Calculated properties

cubic rubidium hexabromotellurate(IV), neutral Br self-interstitial (Brᵢ), simulation box of 36 atoms by PBE+D3(BJ) → net spin moment of the cell 1 μB, largest spin moment on one atom 0.447 μB
orthorhombic Ru₃Rh (Pmmn), (010) slab, 8.6 Å thin film by PBEsol → density of states within about 0.2 eV of the Fermi level 1.329 states/eV per atom
wurtzite aluminium arsenide (P6₃mc), (101̄0) slab, 13.9 Å thin film by PBEsol → ionization potential 5.36 eV [expt.: AlAs (F-43m): ionisation energy 6 eV]
TiS₃ (titanium trisulphide), neutral S vacancy defect (VS) (3-fold site) in a sheet, S-rich limit, 32-atom supercell by r²SCAN → formation energy 0.30 eV
monoclinic InAl₆P₇ (Cm), neutral In-on-Al antisite defect (InAl) (site 4 of 6), relative to the pure elements, supercell of 42 atoms by PBEsol → formation energy 0.77 eV
tetragonal FePdNi₂ (I4/mmm), (100) slab, 3.6 Å thin film by PBEsol → work function 4.87 eV
tetragonal BaSrTa₂O₆ (P4/mmm), O-site N (NO) (site 1 of 3), N doping level: 4.17% by PBE → density of states within about 0.4 eV of the Fermi level 0.239 states/eV per atom
W3MoSi8 (Cmmm), neutral W vacancy (site 2 of 2), 36-atom cell by r²SCAN → density of states within about 0.4 eV of the Fermi level 0.107 states/eV per atom
tolbachite (copper dichloride) by SevenNet-0+D3(BJ) (machine-learned potential) → volume 21.5 Å³/atom [expt.: volume 21.92 Å³/atom (diffraction)]
SrCaF4 (P4/mmm), neutral Sr vacancy, 48-atom cell by HSE06 → calculated widest gap near the Fermi level 8.357 eV, calculated gap between filled and empty levels 0.357 eV, net spin moment of the cell 2 μB, largest spin moment on one atom 0.227 μB
tetragonal ZrO₂ (zirconium(IV) oxide) (P4₂/nmc), Zr-site Bi (BiZr), 1/8 substitution by LDA → net spin moment of the cell 1 μB, largest spin moment on one atom 0.118 μB
orthorhombic Ga₃Al₂As₄Sb (Imm2), neutral Ga-on-Al antisite defect (GaAl) (next to 2 As and 2 Sb), simulation box of 30 atoms by PBE → mean outward shift of the defect site's first shell of neighbours 0.004 Å, largest shift of a host atom 0.015 Å